| Compound | Space group | System | lab value | Theory | Result |
|---|---|---|---|---|---|
| La6As3P | Cm | +0.5% uniaxial strain along [100] | - | r2SCAN | unit-cell parameter a 22.33 angstrom; b lattice parameter 4.306 angstrom; unit-cell parameter c 7.450 angstrom; ρ 5.362 g cm⁻³; avg. NN distance r_NN 2.975 angstrom; shortest center-to-vertex distance in the P coordination polyhedron 2.922 angstrom |
| beta-Si3N4 | P63/m | -0.75% uniaxial strain along [11-20] | unstrained Si3N4 (P63/m): a = 7.607, c = 2.911 Å; unstrained Si3N4 (β, P63/m): density = 3200 kg/m³ | r2SCAN | unit-cell parameter a 7.609 angstrom; unit-cell parameter c 2.908 angstrom; ρ 3.212 g cm⁻³; avg. NN distance r_NN 1.729 angstrom; shortest center-to-vertex distance in the N coordination polyhedron 1.726 angstrom; largest N–ligand distance in the first coordination shell 1.737 angstrom |
| C6 Si4 Ta1 Ti1 | P3m1 | - | - | r2SCAN | unit-cell parameter a 3.160 angstrom; unit-cell parameter c 15.88 angstrom; ρ 4.999 g cm⁻³; avg. NN distance r_NN 1.919 angstrom; shortest center-to-vertex distance in the C coordination polyhedron 1.860 angstrom; largest C–ligand distance in the first coordination shell 2.150 angstrom |
| TaNbCo2Ge2 | P-4m2 | - | - | HSE06 | unit-cell parameter a 3.990 angstrom; unit-cell parameter c 5.642 angstrom; ρ 9.927 g cm⁻³; avg. NN distance r_NN 2.443 angstrom; average distance d_avg from Ge to the 4 nearest atoms 2.443 angstrom |
| CsAuS | Cmcm | - | - | r2SCAN | unit-cell parameter a 7.046 angstrom; b lattice parameter 8.513 angstrom; unit-cell parameter c 6.802 angstrom; ρ 5.892 g cm⁻³; avg. NN distance r_NN 2.732 angstrom |
| Au | Fm-3m | - | a = 4.078 Å (fcc, 298 K), density = 19.29 g/cm³ (fcc, 293 K) | r2SCAN | unit-cell parameter a 4.124 angstrom; ρ 18.65 g cm⁻³; avg. NN distance r_NN 2.916 angstrom; average distance d_avg from Au to the 12 nearest atoms 2.916 angstrom |
| ordered W0.5Mo0.5Se2 | Cm | - | - | HSE06+D3 | unit-cell parameter a 13.27 angstrom; b lattice parameter 3.267 angstrom; unit-cell parameter c 5.660 angstrom; ρ 8.142 g cm⁻³; avg. NN distance r_NN 2.509 angstrom; lattice angle β of the conventional cell 98.19 ° |
| Mg1 N2 Ta1 | P4/mmm | - | - | r2SCAN | unit-cell parameter a 3.084 angstrom; unit-cell parameter c 4.262 angstrom; ρ 9.554 g cm⁻³; avg. NN distance r_NN 2.131 angstrom |
| ordered In0.5Ga0.5Sb | Pmm2 | - | - | PBEsol | unit-cell parameter a 5.626 angstrom; b lattice parameter 5.652 angstrom; unit-cell parameter c 3.138 angstrom; ρ 7.123 g cm⁻³; avg. NN distance r_NN 2.943 angstrom |
| C3 Ge2 Si3 | Pm | - | - | r2SCAN | unit-cell parameter a 4.788 angstrom; b lattice parameter 3.137 angstrom; unit-cell parameter c 6.931 angstrom; ρ 4.235 g cm⁻³; avg. NN distance r_NN 1.866 angstrom; lattice angle β of the conventional cell 90.59 ° |
| Cd1 Cl2 F2 Rb2 | I4/mmm | at 6 GPa | - | r2SCAN | unit-cell parameter a 4.411 angstrom; unit-cell parameter c 14.91 angstrom; ρ 4.490 g cm⁻³; avg. NN distance r_NN 2.494 angstrom; shortest center-to-vertex distance in the Cd coordination polyhedron 2.205 angstrom; largest Cd–ligand distance in the first coordination shell 2.525 angstrom |
| Ag6 Se6 Te1 | R-3m | - | - | r2SCAN | unit-cell parameter a 12.14 angstrom; unit-cell parameter c 7.403 angstrom; ρ 6.585 g cm⁻³; avg. NN distance r_NN 2.588 angstrom |
| Al2 Ga1 In1 N4 | P-42m | - | - | PBEsol | unit-cell parameter a 4.562 angstrom; unit-cell parameter c 4.546 angstrom; ρ 5.170 g cm⁻³; avg. NN distance r_NN 1.945 angstrom |
| ordered CdS0.8Se0.2 | R3m | at 6 GPa | - | HSE06 | unit-cell parameter a 4.077 angstrom; unit-cell parameter c 50.01 angstrom; ρ 5.324 g cm⁻³; avg. NN distance r_NN 2.487 angstrom; shortest center-to-vertex distance in the S coordination polyhedron 2.471 angstrom; largest S–ligand distance in the first coordination shell 2.485 angstrom |
| Al1 B1 N2 | R3m | biaxially strained by +2% in the (0001) plane | - | PBEsol | unit-cell parameter a 2.904 angstrom; unit-cell parameter c 13.93 angstrom; ρ 3.223 g cm⁻³; avg. NN distance r_NN 1.654 angstrom; shortest center-to-vertex distance in the B coordination polyhedron 1.517 angstrom; largest B–ligand distance in the first coordination shell 1.517 angstrom |
| K1 O3 Ta1 | Pm-3m | - | a = 3.99 Å (perovskite, cubic perovskite cell), density = 7.015 g/cm³ (cubic, single crystal) | r2SCAN | unit-cell parameter a 3.990 angstrom; ρ 7.006 g cm⁻³; avg. NN distance r_NN 2.160 angstrom; average distance d_avg from K to the 12 nearest atoms 2.821 angstrom |